Computed values

Zr3AlN (Cmcm), W substituting for Zr (15-fold site), 1 in 18
functional: PET-OMat-S (machine-learned potential)
substitution energy E$_{sub}$: 1.58 eV

Bi$_{2}$OS$_{2}$ (Cmc2$_{1}$), antimony atom occupying a bismuth lattice site (3-fold site), site fraction 1/12
functional: HSE06
computed largest E$_{g}$ near the Fermi energy: 2.016 eV
computed HOMO-LUMO energy gap ΔE$_{HL}$: 2.016 eV
observed: Bi2OS2 (P4/nmm): optical gap 0.99 eV (from a Tauc plot that assumes a direct transition, at an unstated temperature, by diffuse reflectance, on a powder)

InGaO$_{3}$ II, calcium atom occupying an indium lattice site, site fraction 1/6
functional: TPSS
computed largest E$_{g}$ near the Fermi energy: 1.817 eV
computed HOMO-LUMO energy gap ΔE$_{HL}$: 0.000 eV
observed: undoped InGaO3 (β-Ga2O3 type, C2/m): band gap 3.3 eV (approximate)

Ta$_{3}$TiV$_{2}$C$_{6}$ (P3m1), silicon atom occupying a carbon lattice site (site 2 of 6), site fraction 1/24
functional: HISS
remark: doubtful: the cells may differ in a second way, such as a distortion that only some of them made, so their differences needn't come from the stated change
density of states within about 0.4 eV of the Fermi energy: 0.257 states/eV per atom

Rh$_{5}$Ge$_{2}$Si (Pbam), (100) slab, 8.1 Å thick
functional: PBEsol
density of states within about 0.2 eV of the Fermi energy: 0.780 states/eV per atom

BaPt$_{2}$Al$_{2}$ (P4/nmm)
functional: r2SCAN
unit-cell parameter a: 4.477 Å
c: 10.50 Å

hexagonal tricobalt nitride, phosphorus atom occupying a nitrogen lattice site, site fraction 1/6
functional: HSE06
remark: doubtful: the cell isn't fully relaxed
substitution energy E$_{sub}$: -1.38 eV

GeSi3 (P31m), neutral Ge vacancy (site 1 of 2), 72-atom cell
functional: HSE06
remark: doubtful
computed largest E$_{g}$ near the Fermi energy: 0.365 eV
total spin moment per cell: 0.000 μB

ZrCoBC (P4/nmm)
functional: HSE06
density of states within about 0.2 eV of the Fermi energy: 0.169 states/eV per atom

Ba3Mn2WO9 (P-3m1)
functional: r²SCAN0
largest local magnetic moment (spin contribution): 3.813 μB

delta-Al$_{3}$Ni$_{2}$ (P$\bar{3}$m1), ruthenium atom occupying a nickel lattice site, site fraction 1/12
functional: PBEsol
substitution energy E$_{sub}$: 0.64 eV

SrGa$_{2}$Si$_{2}$ (P$\bar{3}$m1), (11$\bar{2}$0) slab, 8.4 Å thick
functional: HSE06
computed band-gap energy: 0.40 eV

Sc4BiSe2 (P21/m), neutral Bi vacancy, 28-atom cell
functional: PBEsol
density of states within about 0.4 eV of the Fermi energy: 0.758 states/eV per atom

Ti$_{3}$NiS$_{6}$ (R$\bar{3}$)
functional: vdW-DF-cx
density of states within about 0.4 eV of the Fermi energy: 0.460 states/eV per atom

In$_{2}$AlPAs$_{2}$ (P$\bar{3}$m1), (10$\bar{1}$0) slab, 6.7 Å thick
functional: PBEsol
remark: doubtful
work function Φ: 4.25 eV

MgSc$_{4}$PtCu$_{2}$ (R$\bar{3}$m)
functional: PBEsol
remark: without LO-TO splitting
maximum zone-center phonon frequency (no LO-TO splitting): 298 cm-1